{"formula": "calcite-type TiBO3", "sg": "R-3c, No. 167", "xc": "SCAN", "largest spin moment on one atom [μB]": 0.944}
{"formula": "MnSe", "sg": "C2/m", "case": "under +2% of biaxial strain in the (11-20) plane", "xc": "AM05", "largest spin moment on one atom [μB]": 4.094}
{"formula": "Sc2InN3", "sg": "I4/mmm", "case": "Si substituting for N (next to 4 In and 2 Sc), 1 in 15", "xc": "GGA-PBE", "largest spin moment on one atom [μB]": 0.184}
{"formula": "cubic In4Sb3As", "sg": "P-43m, No. 215", "case": "As_In×, 32-atom cell", "xc": "LDA", "largest spin moment on one atom [μB]": 0.000}
{"formula": "tetragonal barium hafnium zirconium oxide Ba2HfZrO6", "sg": "P4/mmm, No. 123", "case": "N_O (next to 2 Hf), 1 in 18", "xc": "GGA-PBEsol", "remark": "doubtful", "largest spin moment on one atom [μB]": 0.480}
{"formula": "orthorhombic vanadium niobium oxide VNbO4(100) surface", "sg": "Imm2, No. 44", "case": "7.9 Å film", "xc": "r²SCAN", "largest spin moment on one atom [μB]": 1.353}
{"formula": "rhombohedral chromium fluoride CrF3", "sg": "R-3c, No. 167", "xc": "mBJ", "largest spin moment on one atom [μB]": 2.766, "lab value": "ordered moment = 3 μB (rhombohedral VF3 type, for Cr, neutron diffraction)"}
{"formula": "CrSBr", "sg": "Pmmn", "xc": "rev-vdW-DF2", "largest spin moment on one atom [μB]": 2.887, "lab value": "ordered moment = 3.09 μB (orthorhombic FeOCl-type, for Cr, 1.8 K, neutron powder diffraction)"}
{"formula": "Ba2MnCoO6", "sg": "P-3m1", "xc": "HSE06", "remark": "doubtful: the run may have ended in a false, metastable or unconverged electronic or spin state", "largest spin moment on one atom [μB]": 2.909}
{"formula": "orthorhombic lithium gallium aluminum oxide Li2GaAlO4", "sg": "C2221, No. 20", "case": "Ti_Al, 25% Ti", "xc": "GGA-PBEsol", "largest spin moment on one atom [μB]": 0.442}
{"formula": "rhombohedral NiClBr", "sg": "R3m, No. 160", "case": "2D form, 1 layer", "xc": "LDA", "largest spin moment on one atom [μB]": 1.318}
{"formula": "wurtzite CdS", "sg": "P63mc, No. 186", "case": "Cd_i×, 36-atom cell", "xc": "mBJ", "largest spin moment on one atom [μB]": 0.000}